Crystal & Space group & Case & Theory & Remark & Result & experimental value \\
\hline
L12 Fe3Ni & Pm-3m & - & DFT (r2SCAN) & - & density of states within about 0.2 eV of the Fermi level 0.978 states/eV per atom; spin polarisation near the Fermi level -74.12 %; largest spin moment on one atom 2.903 μB & - \\
InGaSe2Te & R3m & - & optB88-vdW & - & density of states within about 0.2 eV of the Fermi level 0.246 states/eV per atom & - \\
ordered Ba0.5Sr0.5RuO3 & Amm2 & +0.5% biaxial strain in the (010) plane & rSCAN & - & density of states within about 0.2 eV of the Fermi level 0.555 states/eV per atom & - \\
NbRh & Pmma & +1% uniaxial strain along [010] & DFT (PBE) & - & density of states within about 0.2 eV of the Fermi level 1.044 states/eV per atom; mean Fermi velocity 3.906 10⁵ m/s & - \\
MnFeAlSb & P2_1 & -3% uniaxial strain along [001] & DFT (PBE) & - & density of states within about 0.2 eV of the Fermi level 0.786 states/eV per atom; spin polarisation near the Fermi level -59.16 %; largest spin moment on one atom 2.291 μB; energy relative to the unstrained cell 7.139 meV/atom; uniaxial stress, positive in tension -5.241 GPa & - \\
PdAg3Au2Sn2 & Pm & +1% biaxial strain in the (010) plane, other dimensions held & DFT (LDA) & - & density of states within about 0.2 eV of the Fermi level 0.304 states/eV per atom & - \\
CoNiSi2 & Pmn21 & +2% biaxial strain in the (100) plane & DFT (LDA) & - & density of states within about 0.2 eV of the Fermi level 0.388 states/eV per atom & - \\
PtNi4Cu5 & P4/mmm & - & DFT (r2SCAN) & doubtful & density of states within about 0.2 eV of the Fermi level 0.831 states/eV per atom; spin polarisation near the Fermi level -59.60 % & - \\
δ′-NbN & P63/mmc & -1% uniaxial strain along [0001] & optB88-vdW & - & density of states within about 0.2 eV of the Fermi level 0.205 states/eV per atom; mean Fermi velocity 4.547 10⁵ m/s; energy relative to the unstrained cell 1.884 meV/atom; uniaxial stress, positive in tension -5.656 GPa & - \\
NbReS4 & P-6m2 & - & DFT (PBEsol) & - & density of states within about 0.2 eV of the Fermi level 0.730 states/eV per atom & - \\
Li2InPb & Fm-3m & - & DFT (r2SCAN) & doubtful: the k-mesh, or the interpolation on it, may be too coarse & density of states within about 0.2 eV of the Fermi level 0.289 states/eV per atom; mean Fermi velocity 12.51 10⁵ m/s & - \\
Si3C & P-4m2 & +3.6% biaxial strain in the (001) plane, other dimensions held & DFT (LDA) & - & density of states within about 0.2 eV of the Fermi level 0.093 states/eV per atom; energy relative to the unstrained cell 30.41 meV/atom; mean in-plane stress, positive in tension 9.250 GPa & - \\
VPtSe4 & C2/m & -2.4% biaxial strain in the (100) plane, other dimensions held & PBE+D3(BJ) & - & density of states within about 0.2 eV of the Fermi level 0.398 states/eV per atom; spin polarisation near the Fermi level 56.44 %; largest spin moment on one atom 1.215 μB; energy relative to the unstrained cell 13.13 meV/atom; mean in-plane stress, positive in tension -4.360 GPa & - \\
WHfSe2Te2 & P-6m2 & on the lattice of WMoSe2Te2 & DFT (r2SCAN) & - & density of states within about 0.2 eV of the Fermi level 0.641 states/eV per atom & - \\
TiGa3 & Pm-3m & - & SCAN & - & density of states within about 0.2 eV of the Fermi level 0.504 states/eV per atom & - \\
TaMoS4 & - & freestanding sheet & DFT (PBE) & - & density of states within about 0.2 eV of the Fermi level 0.444 states/eV per atom & - \\
cubic tantalum monocarbide & - & at 5 GPa & DFT (PBEsol) & - & density of states within about 0.2 eV of the Fermi level 0.309 states/eV per atom; mean Fermi velocity 9.718 10⁵ m/s; Drude plasma energy (mean over directions) 8.368 eV; resistivity times mean free path, ρλ (mean over directions) 6.905 10⁻¹⁶ Ω m² & TaC (Fm-3m) at ambient pressure: plasma energy = 7.9 eV (fit to optical phase data) \\
ScTaGe4 & F222 & -0.8% uniaxial strain along [100] & DFT (PBE) & - & density of states within about 0.2 eV of the Fermi level 0.352 states/eV per atom; energy relative to the unstrained cell 0.759 meV/atom; uniaxial stress, positive in tension -1.705 GPa & - \\
Hf2Zr3Ga & P-6m2 & - & rSCAN & - & density of states within about 0.2 eV of the Fermi level 0.757 states/eV per atom & - \\
manganese arsenide & Pnma & -1% biaxial strain in the (001) plane & DFT (PBEsol) & - & density of states within about 0.2 eV of the Fermi level 0.532 states/eV per atom; spin polarisation near the Fermi level -43.20 %; largest spin moment on one atom 1.630 μB; energy relative to the unstrained cell 2.124 meV/atom; mean in-plane stress, positive in tension -2.674 GPa & unstrained MnAs (P63/mmc): ordered moment = 3.3 μB (for Mn, at 4 K, by neutron diffraction) \\
SnCuO2 & - & freestanding sheet & DFT (PBE) & doubtful & density of states within about 0.2 eV of the Fermi level 0.276 states/eV per atom & - \\
L12 Pd3Fe & - & - & SCAN & - & density of states within about 0.2 eV of the Fermi level 0.603 states/eV per atom; mean Fermi velocity 3.682 10⁵ m/s; spin polarisation near the Fermi level -52.41 %; largest spin moment on one atom 3.532 μB & ordered moment = 3 μB (Cu3Au (L1_2) type, ordered, for Fe, extrapolated to 0 K, neutron diffraction and magnetization) \\
Ni4HCl & P-1 & on the lattice of V4HCl & revPBE & - & density of states within about 0.2 eV of the Fermi level 1.376 states/eV per atom; spin polarisation near the Fermi level -77.09 %; largest spin moment on one atom 0.770 μB & - \\
ScTaGa2As2 & F222 & +1.5% biaxial strain in the (100) plane & DFT (PBEsol) & - & density of states within about 0.2 eV of the Fermi level 0.414 states/eV per atom; energy relative to the unstrained cell 5.876 meV/atom; mean in-plane stress, positive in tension 3.725 GPa & - \\